[SevenNet-l3i5 (machine-learned potential)] NbW6Mo [P4/mmm, tetragonal]: K0 = 272 GPa
[SevenNet-l3i5+D3(BJ) (machine-learned potential)] Cu2N2C2SO [Pm] (remark: doubtful: it relaxed to a cell whose proportions differ from the given one's by over 8%): K0 = 17 GPa
[PET-OMat-S (machine-learned potential)] PdCu2Zn2 [R-3m, rhombohedral] (remark: without LO-TO splitting): maximum zone-center phonon frequency (no LO-TO splitting) = 207 cm⁻¹
[OFR2] Hf3C2 [P-3m1, trigonal]: density of electronic states g(E) within roughly 0.2 eV on either side of the Fermi level = 0.509 states/eV per atom
[r2SCAN] RhLiZnGa [Pm, monoclinic], uniaxial strain ∥ [001]: +2.25%, transverse dimensions constant: density of electronic states g(E) within roughly 0.2 eV on either side of the Fermi level = 0.269 states/eV per atom, strain energy per atom = 3.451 meV per atom, σ_uniaxial (tensile > 0) = 3.639 GPa
[PBEsol] B3P2As [Pmm2, orthorhombic], at 4 GPa: cell length a = 3.230 angstrom, length of lattice vector b = 9.692 angstrom, unit cell dimension c = 4.570 angstrom, density = 3.930 g/cm^3, mean distance to the closest neighbouring atom = 1.958 angstrom, smallest first-neighbour distance of boron = 1.933 angstrom
[PBEsol] GdVO4 [I41/amd], +0.75% biaxial strain in the (100) plane: average volume per atom = 13.7 Å3/atom; vs measured: unstrained GdVO4 (I41/amd): volume = 13.86 Å³/atom (293 K, diffraction)
[r2SCAN] ordered Mg0.25Hg0.75S0.5Se0.5 [R-3m, rhombohedral], lattice parameters set to MgPb3S2Se2 values: mean distance to the closest neighbouring atom = 2.930 angstrom, avg. NN distance at the Hg site (6 neighbors) = 2.995 angstrom
[r2SCAN] Cd5Hg3S8 [P3m1], P3m1 order with 12% unlike pairs: threshold energy for strong absorption (10 per micrometer) = 2.469 eV, reflectivity at 589 nm = 20.86 %, n(589 nm) = 2.635, imaginary refractive index (589 nm) = 0.322, n(193 nm) = 2.486, imaginary refractive index (193 nm) = 1.081
[PET-OMat-S (machine-learned potential)] CsPCl6 [F-43m, cubic]: longitudinal sound speed in the polycrystalline material = 1.737 km s⁻¹, vt (polycrystal) = 0.818 km s⁻¹, Debye temperature from elastic constants = 83.01 K
[r2SCAN] SnPb4Se5 [R-3m, rhombohedral], ε_[1-100] = -2.4%, uniaxial: average transverse strain = 0.760 %
[r2SCAN] WBi2 [I4/mcm, tetragonal]: density = 13.91 g/cm^3, mean distance to the closest neighbouring atom = 2.965 angstrom, cell length a = 7.136 angstrom, unit cell dimension c = 5.644 angstrom, avg. NN distance at the Bi site (5 neighbors) = 3.067 angstrom
[r2SCAN] MnCu2Zn [P4/mmm, tetragonal], (001) in-plane biaxial strain of -1.5%, no out-of-plane cell relaxation: net spin moment = 0.00 μB per atom
[PBEsol] TiNb15 [Pm-3m, cubic]: density of electronic states g(E) within roughly 0.4 eV on either side of the Fermi level = 1.431 states/eV per atom
[HSE06] Au5Zn [P-62m, hexagonal]: density of electronic states g(E) within roughly 0.2 eV on either side of the Fermi level = 0.221 states/eV per atom
[r²SCAN-L] tetragonal La3Ni2O7: density of electronic states g(E) within roughly 0.4 eV on either side of the Fermi level = 0.163 states/eV per atom, electron spin polarization in an energy window around EF = 26.48 %, largest single-site spin moment (m_max) = 1.248 μB; vs measured: La3Ni2O7 (Cmcm): ordered moment = 0.66 μB (powder, for Ni, 4 K, muon spin rotation)
[LDA] B6As5Sb [Pm]: calculated Eg (direct) = 1.048 eV
[SevenNet-l3i5 (machine-learned potential)] W3GeSi5 [I4mm]: lowest zone-center optical phonon frequency (negative if imaginary) = 81.53 cm⁻¹
[PBEsol+DMFT] LiMnBiO [Pmma, orthorhombic]: maximum long-time d-shell magnetic moment in the paramagnetic phase = 4.103 μB, max. d-shell μ_inst = 4.219 μB
[r²SCAN+D3(BJ)] C4N5Se3 [P-1, triclinic], +1% biaxial strain parallel to (001): average volume per atom = 14.8 Å3/atom
[LDA] LaSnTe3 [P-31m, trigonal]: electron effective mass = 0.50 m_e
[HSE06] NiCuAl [Imma, orthorhombic]: calculated VBM–CBM gap = 0.00 eV
[MS1] BaAg2SnTeS2Se [P1]: average volume per atom = 29.3 Å3/atom
[SevenNet-l3i5 (machine-learned potential)] Sr2ZnO3 [P-3m1, trigonal], lattice parameters set to Ca2ZnO3 values: Hill shear modulus = 34.21 GPa, VRH-averaged elastic modulus E = 96.02 GPa, elastic stiffness constant C11 = 184.6 GPa, elastic stiffness constant C12 = 160.1 GPa, elastic stiffness constant C13 = 141.6 GPa, elastic stiffness constant C33 = 237.3 GPa
[PBEsol] RhCoAl2 [Fm-3m, cubic]: density of electronic states g(E) within roughly 0.4 eV on either side of the Fermi level = 0.411 states/eV per atom
[rVV10] C6H6N2OSe2 [P2_1, monoclinic]: average volume per atom = 11.6 Å3/atom
[PBEsol] AuBi [P4/mmm, tetragonal]: average volume per atom = 23.0 Å3/atom
[LDA] BaZrPd2Sb2 [P-3m1, trigonal], -1.5% biaxial strain parallel to (0001): density of electronic states g(E) within roughly 0.2 eV on either side of the Fermi level = 0.485 states/eV per atom
[r2SCAN] Pt2Hg3Se2Te3 [C2/m]: density of electronic states g(E) within roughly 0.2 eV on either side of the Fermi level = 0.451 states/eV per atom
[MACE-MPA-0 (machine-learned potential)] Mg3Hg3S4Te2 [P3m1]: Hill shear modulus = 13.28 GPa, VRH-averaged elastic modulus E = 36.16 GPa, elastic stiffness constant C11 = 63.17 GPa, elastic stiffness constant C12 = 35.94 GPa, elastic stiffness constant C13 = 32.85 GPa, elastic stiffness constant C33 = 60.82 GPa
[r2SCAN] PtZn7 [Fm-3m, cubic], +0.5% biaxial strain parallel to (110) (remark: doubtful: the k-mesh, or the interpolation on it, may be too coarse): strain energy per atom = 0.300 meV per atom, ⟨σ∥⟩ (tension positive) = 0.884 GPa
[PBEsol] SnGe4Si7 [Cm, monoclinic], -2% biaxial strain parallel to (010): average volume per atom = 21.3 Å3/atom